Benchmark for Cu2In2O5 (Pna21)

Volume: calculated: r²SCAN 11.91 Å³/atom; HSE06 11.9 Å³/atom; r2SCAN+U 11.91 Å³/atom; r2SCAN+U+rVV10 11.78 Å³/atom | measured: 11.85 Å³/atom (diffraction)